La1 Ni1 Pt1 Si2 (I4mm, tetragonal)
functional: revPBE
density of states N(E) averaged over approximately E_F ± 0.2 eV: 0.461 states/eV per atom

rhombohedral FeF3 (R-3c), +3.38% shear strain between [11-20] and [1-100]
functional: PBEsol+U
maximum local spin moment: 4.320 μ_B
energy relative to the unstrained structure: 1.770 meV/atom
shear component of the stress tensor: 1.430 GPa
experiment: unstrained FeF3 (rhombohedral, R-3c): ordered moment 4.45 μB (for Fe, neutron diffraction)

Co1 Ni2 Si4 Zr1 (Pm, monoclinic)
functional: PW91
formation energy per atom: -0.44 eV atom⁻¹

Hf1 Se8 Ta3 (I-42m, tetragonal)
functional: GGA-PBEsol
mean atomic volume: 21.4 A^3/atom

C1 N2 V6 (P312, trigonal)
functional: LDA
density of states N(E) averaged over approximately E_F ± 0.2 eV: 0.501 states/eV per atom

Be1 Na1 Sb1 (P6_3/mmc, hexagonal), under biaxial strain of -1.6% in the (0001) plane
functional: SevenNet-0+D3(BJ) (machine-learned potential)
lowest optical phonon frequency at Γ (imaginary shown as negative): 38.52 cm-1

YAuCu4 (F-43m), +1.5% biaxial strain in the (001) plane
functional: GGA-PBE
density of states N(E) averaged over approximately E_F ± 0.2 eV: 0.554 states/eV per atom
energy relative to the unstrained structure: 2.524 meV/atom
half-trace of the in-plane stress tensor (compression negative): 2.049 GPa

TiCrAlC (P-3m1), -2% biaxial strain in the (0001) plane
functional: r²SCAN
density of states N(E) averaged over approximately E_F ± 0.2 eV: 0.455 states/eV per atom

InGaSb2 (P3m1)
functional: GGA-PBEsol
mean atomic volume: 31.6 A^3/atom

ordered Sn0.375Ge0.625 (Pm, monoclinic), under biaxial strain of +0.5% in the (001) plane
functional: r²SCAN
maximum first-shell Sn–neighbour separation r_max: 2.744 Å
strain component in the direction normal to (001): -0.245 %

Al2 Ga2 N3 Sb1 (P3m1, trigonal)
functional: PET-OMat-S (machine-learned potential)
formation energy per atom: -0.68 eV atom⁻¹

zinc-blende ZnS, uniaxial [110] strain of -0.8%
functional: SevenNet-l3i5 (machine-learned potential)
mean atomic volume: 20.2 A^3/atom
experiment: unstrained ZnS (F-43m): volume 19.84 Å³/atom (diffraction)

ordered Si0.5Ge0.25Sn0.25 (Pmm2, orthorhombic), uniaxial [001] strain of +2%
functional: PBE0
calculated E_g (direct): 1.602 eV

Li2 O6 P1 Ta1 (R3, rhombohedral)
functional: r²SCAN
remark: doubtful: it includes the strain energy of another functional's geometry
formation energy per atom: -2.54 eV atom⁻¹

BaSnSO6 (F-43m)
functional: r²SCAN
remark: doubtful
density of states N(E) averaged over approximately E_F ± 0.2 eV: 0.169 states/eV per atom

TaW (Cmmm)
functional: GGA-PBEsol
mass density: 18.36 g/cm3
mean distance to the closest neighbouring atom: 2.764 Å
lattice parameter along the a axis: 3.204 Å
unit-cell parameter b: 4.571 Å
cell length c: 4.505 Å
average distance from the W site to its 8 nearest neighbors: 2.778 Å

hcp Cu
functional: GFN1-xTB (tight binding)
mean atomic volume: 14.0 A^3/atom
experiment: Cu (Fm-3m): volume 11.83 Å³/atom (diffraction)

La2 O8 P1 Ta1 (Cm, monoclinic)
functional: GGA-PBE
formation energy per atom: -2.84 eV atom⁻¹

Pt1 Te2, sheet, uniaxial strain of +2.25% parallel to the shortest primitive vector
functional: PBE0@PBE
electron affinity χ: 3.81 eV

Ge1 Hf1 O4 (I-4m2, tetragonal)
functional: GGA-PBE
bulk modulus: 172 GPa
experiment: Ge1 Hf1 O4 (I41/a): bulk modulus 242 GPa (high-pressure angle-dispersive powder X-ray diffraction)

In3 Sn1 (Pmmn, orthorhombic)
functional: MACE-MPA-0 (machine-learned potential)
remark: without LO-TO splitting
maximum zone-center phonon frequency (no LO-TO splitting): 97 cm-1

Hf3 S4 Se2 (P-3m1, trigonal)
functional: PBE+D3(BJ)
lowest optical phonon frequency at Γ (imaginary shown as negative): 20.59 cm-1

C5 Si4 Ta1 (Cm, monoclinic)
functional: GFN1-xTB (tight binding)
calculated band-gap energy: 0.00 eV

Li2 Mg1 O6 Si2 (R-3, rhombohedral), under an applied pressure of 9 GPa
functional: PBE+D3
effective mass of electrons: 0.51 m₀

Co3S4 (Fd-3m), -1.5% biaxial strain in the (110) plane
functional: PET-MAD-S 1.6 (machine-learned potential)
energy relative to the unstrained structure: 3.643 meV/atom
half-trace of the in-plane stress tensor (compression negative): -2.894 GPa

HfZrGe2O8 (I-4)
functional: MACE-MPA-0 (machine-learned potential)
remark: without LO-TO splitting
maximum zone-center phonon frequency (no LO-TO splitting): 729 cm-1

cubic perovskite CsGeI3
functional: TASK
calculated E_g (direct): 0.715 eV
experiment: CsGeI3 (R3m): band gap 1.6 eV

Pb3Nb2O8 (C2)
functional: GGA-PBEsol
formation energy per atom: -2.02 eV atom⁻¹

Al2 I1 N1 (P-6m2, hexagonal)
functional: LDA
mean atomic volume: 19.9 A^3/atom

BaPbTi2O6 (Amm2)
functional: r²SCAN
mass density: 6.970 g/cm3
mean distance to the closest neighbouring atom: 2.033 Å
lattice parameter along the a axis: 7.879 Å
unit-cell parameter b: 5.663 Å
cell length c: 5.727 Å
average distance from the Ti site to its 6 nearest neighbors: 2.007 Å

Fe1 Mn1 Pt2 (P2/m, monoclinic), in the unit cell of MnFeCo2
functional: GGA-PBE
remark: doubtful
density of states N(E) averaged over approximately E_F ± 0.2 eV: 0.968 states/eV per atom

B1 In3 N6 Y2 (Cm, monoclinic)
functional: PET-OMat-S (machine-learned potential)
mean atomic volume: 14.9 A^3/atom